PBE+D3(BJ) gives an Ag3PS4(100) slab [Pmn2_1] (thickness t = 7.5 Å) an ionization energy of 5.68 eV. r2SCAN predicts that the (11-20) surface of InGaSe3 [R3c] (3.4 Å film) has an ionization energy of 6.26 eV. LDA gives an isolated sheet of ordered Mg0.5Zn0.5Br2 [C2/m] (layer count 3) an ionization energy of 7.39 eV. PBE predicts that a monoclinic Ag2CO3(001) slab (thickness t = 14.8 Å) has an ionization energy of 6.23 eV. optB88-vdW predicts that a Ta2O5(110) slab [Cmmm] (thickness t = 3.7 Å) has an ionization energy of 6.70 eV. LDA predicts that an isolated sheet of SnHfO3 [R-3] (layer count 2) has an ionization energy of 5.20 eV. PBE+D3(BJ) gives a sheet of GaS [R3m] (1 layer) an ionization energy of 6.26 eV. Measurements on GaS (P63/mmc) find an ionisation energy of 6.5 eV. PBEsol gives a Cs2FI(11-20) slab [R-3m] (thickness t = 7.2 Å) an ionization energy of 4.57 eV. PBE gives a wurtzite CuI(10-10) slab (thickness t = 3.7 Å) an ionization energy of 4.66 eV. In experiments on CuI (F-43m), the ionisation energy is 6 eV (photoemission threshold). optB88-vdW predicts that the (10-11) surface of GaAlO3 [R-3] (12.1 Å film) has an ionization energy of 7.25 eV. PBEsol predicts that an orthorhombic-II ZrO2(001) slab (thickness t = 9.7 Å) has an ionization energy of 7.48 eV. PBE gives a Li2CrO3(001) slab [C2/c] (thickness t = 9.3 Å) an ionization energy of 3.93 eV. PBEsol gives the (0001) surface plane of quartz (SiO2) [P3_121] (thickness t = 9.2 Å) an ionization energy of 8.39 eV. Experiment gives SiO2 (amorphous) an ionisation energy of 9.4 eV. PBE+D4 gives an ordered Ga0.8Al0.2As(100) slab [I-4] (thickness t = 9.0 Å) an ionization energy of 4.87 eV. HSE06@PBE gives an isolated sheet of ordered W0.5Mo0.5O3 [Pmc2_1] (layer number N = 1) (remark: doubtful) an ionization energy of 9.26 eV. PBE+D3 predicts that a sheet of BiSbSeTe2 [P2/m] (2 layers) has an ionization energy of 4.88 eV. optB88-vdW gives an isolated sheet of Ga3P3H2 [R3m] (layer number N = 1) (remark: doubtful) an ionization energy of 3.81 eV. r2SCAN predicts that a Cd2ZnTe3(100) slab [Imm2] (thickness t = 8.9 Å) has an ionization energy of 5.52 eV. LDA gives an isolated sheet of MoTe2 an ionization energy of 5.15 eV. PBEsol gives an isolated sheet of SiGe5P6 an ionization energy of 5.62 eV. HSE06 gives a Ga2AlAsSb2(010) slab [Imm2] (thickness t = 4.2 Å) an ionization energy of 5.34 eV. PBE predicts that the (111) surface of α-Sn [Fd-3m] (15.1 Å film, hydrogen-capped) has an ionization energy of 4.45 eV. PBEsol gives the (11-20) surface of CsVBr3 [P63/mmc] (7.5 Å film) (remark: not the ground state) an ionization energy of 3.01 eV. HSE06 predicts that a CdS(10-10) slab [P6_3mc] (thickness t = 3.6 Å) has an ionization energy of 6.37 eV. When CdS (phase not stated) is measured, the ionisation energy is 7.26 eV (photothreshold). rSCAN gives a diamond cubic Si(311) slab (film thickness: 9.8 Å, termination: H) an ionization energy of 5.20 eV. PBE predicts that a MgZn2O3(100) slab [C2] (thickness t = 4.8 Å) has an ionization energy of 5.45 eV. AM05 gives the (100) surface of HfTiO4 [P-421m] (9.4 Å film) an ionization energy of 7.32 eV. HSE03 predicts that a Cu2O(111) slab [Pn-3m] (thickness t = 9.8 Å) has an ionization energy of 5.56 eV. As measured, it has an ionisation energy of 5.78 eV ((111) face, 90 K, 6 eV laser photoemission). PBEsol gives a monoclinic In2Ge2O7(110) slab (thickness t = 5.3 Å) an ionization energy of 7.21 eV. r2SCAN predicts that a zinc blende InBi(110) slab (thickness t = 9.7 Å) has an ionization energy of 4.31 eV. PBE+D3(BJ) gives a Ga2AlP2As(11-20) slab [P3m1] (thickness t = 7.9 Å) an ionization energy of 5.44 eV. LDA predicts that the (100) surface of Ga4AlSb5 [Imm2] (4.4 Å film) has an ionization energy of 5.04 eV.